Simulation summary

| Crystal | Space group | System | Method | Remark | Result | expt. |
|---|---|---|---|---|---|---|
| B-phase vanadium dioxide | - | under uniaxial strain of -3% in the [100] direction | GGA-PBEsol | - | calculated E_gap 0.00 eV | VO2 (C2/m): band gap 0.6 eV (give or take 0.1, in a phase that strain holds, at an unstated temperature, by infrared spectroscopy and ellipsometry, on a twinned crystal) |
| trigonal ordered Mg0.375Cd0.25Zn0.375O | P3m1 | under uniaxial strain of +1.5% in the [1-100] direction | PBE+D3 | - | reciprocal of the direction-averaged inverse hole effective mass 0.799 m_e | - |
| trigonal ordered Ga0.625In0.375N | P3m1 | - | PET-OMat-S (machine-learned potential) | - | lowest optical-branch frequency at the BZ center (negative for an imaginary mode) 45.50 1/cm | - |
| LaSi2TaO8 | I-4m2 | - | r²SCAN | - | GH 73.13 GPa; Young's modulus (Voigt–Reuss–Hill average) 195.3 GPa; elastic stiffness coefficient c11 362.4 GPa; elastic stiffness coefficient c12 52.07 GPa; elastic stiffness coefficient c13 131.4 GPa | - |
| Zn5SSe3Te | Imm2 | +3% biaxial strain in the (001) plane | PET-OMAD-S (machine-learned potential) | - | volume per atom 23.3 Å^3/atom | - |
| monoclinic K6Si2O7 | P21/c | at p = 4 GPa | PBE0@PBE | - | calculated min. direct gap 6.541 eV | - |
| monoclinic ordered Ta0.5Nb0.5WO4 | Pm | - | WC | doubtful: it includes the strain energy of another functional's geometry | E_form -2.32 eV/atom | - |
| lonsdaleite (carbon) | P63/mmc | - | B3LYP | - | calculated E_gap 5.33 eV | C (diamond, Fd-3m): band gap 5.48 eV (298 K) |
| orthorhombic CuZn6O7 | Imm2 | - | MACE-MPA-0 (machine-learned potential) | - | volume per atom 12.4 Å^3/atom | - |
| rhombohedral CuIn | R-3m | - | PET-OMAD-S (machine-learned potential) | - | volume per atom 17.3 Å^3/atom | - |
| tetragonal Ba2HfO4 | I4/mmm | - | GGA-PBE | - | crystallographic density Dx 7.245 g/cm3; mean nearest-neighbor separation 2.258 angstrom; cell length a 4.189 angstrom; unit-cell parameter c 13.51 angstrom; mean first-shell distance at the O site 2.101 angstrom | - |
| tetragonal ordered Ge0.1Si0.9 | I-4m2 | - | LDA | doubtful: it includes the strain energy of another functional's geometry | E_form 0.00 eV/atom | - |
| HfSSe | - | 2D slab, strained -0.5% along both in-plane axes | HSE06@PBE | - | CBM depth below vacuum 4.62 eV | - |
| Zn3InGaO6 | R3m | +3.6% uniaxial strain along [1-100] | GGA-PBEsol | - | unit-cell parameter c 40.96 angstrom; crystallographic density Dx 6.061 g/cm3; mean nearest-neighbor separation 1.971 angstrom; shortest bond length from Zn to its first coordination sphere 1.948 angstrom; d_max from Zn to its first coordination shell 2.009 angstrom; average strain perpendicular to the loading direction -1.236 % | - |
| trigonal ordered Sc0.5In0.5N | P-3m1 | - | GGA-PBEsol | - | calculated min. direct gap 1.104 eV | - |
| cubic boron phosphide | - | - | r²SCAN | - | volume per atom 11.7 Å^3/atom | volume 11.77 Å³/atom (diffraction) |
| Ca3PCl3 | Pm-3m | on the lattice of Ca3AsCl3 | PBE+D3 | - | reciprocal of the direction-averaged inverse hole effective mass 0.456 m_e | - |
| rhombohedral Li2NbBiO6 | R3 | under uniaxial strain of +2% in the [0001] direction | GGA-PBE | - | conduction-band effective mass 0.63 m_e | - |
| tetragonal CaTl2Si2 | P4mm | (110) in-plane biaxial strain of +0.5% | GGA-PBEsol | - | ε⊥ (normal to the (110) plane) -0.301 % | - |
| tetragonal IrCu | P4/mmm | - | GGA-PBEsol | - | Debye temperature (elastic) 319.2 K | - |
| orthorhombic CsAuO | Cmcm | - | MACE-MPA-0 (machine-learned potential) | doubtful: it relaxed to a cell whose proportions differ from the given one's by over 8% | volume per atom 33.5 Å^3/atom | CsAuO (I4/mmm): volume 26.54 Å³/atom (diffraction) |
| trigonal MgZn2Te3 | P3m1 | (11-20) in-plane biaxial strain of +0.8% | r²SCAN | - | ε⊥ (normal to the (11-20) plane) -0.666 % | - |
| trigonal WCrS2Se2 | P3m1 | - | GGA-PBE | doubtful: it includes the strain energy of another functional's geometry | E_form -0.60 eV/atom | - |
| hexagonal ordered Ta0.5Nb0.5C | P-6 | at p = 8 GPa | GGA-PBEsol | - | N(E) within ~0.4 eV of EF 0.556 states/eV per atom | - |
| orthorhombic ordered In0.5Ga0.25Al0.25Sb | Pmm2 | - | LDA | - | bulk modulus B0 51 GPa | - |
| MoO2Se | P4/mmm | - | GGA-PBE | - | volume per atom 18.2 Å^3/atom | - |
| monoclinic NbPtS2Se2 | C2/m | - | r2SCAN+rVV10 | - | N(E) within ~0.2 eV of EF 0.530 states/eV per atom | - |
| tetragonal HfSe2 (hafnium diselenide) | P42/nmc | - | HSE06@PBE | - | calculated E_gap 0.96 eV | HfSe2 (P-3m1): band gap 1.13 eV (n-type) |
| trigonal InGa4AlSb6 | P3m1 | - | rSCAN | doubtful: the gap is so narrow that the bands may be crossed or inverted | calculated E_gap 0.13 eV | - |
| orthorhombic PtInPb | Imma | - | PET-OMat-S (machine-learned potential) | - | bulk modulus B0 74 GPa | - |
| B2PN | P-4m2 | - | GFN1-xTB (tight binding) | - | elastic stiffness coefficient c13 135.2 GPa; elastic stiffness coefficient c33 456.6 GPa; elastic stiffness coefficient c44 220.5 GPa; Poisson's ratio (Hill) 0.181; theoretical Vickers hardness (Hv, empirical model) 28.81 GPa; polycrystalline longitudinal sound velocity 12.53 km s⁻¹ | - |
| trigonal ordered In0.25Ga0.75Te0.5Se0.5 | P3m1 | at p = 4 GPa | LDA | doubtful: the gap is so narrow that the bands may be crossed or inverted | calculated E_gap 0.02 eV | - |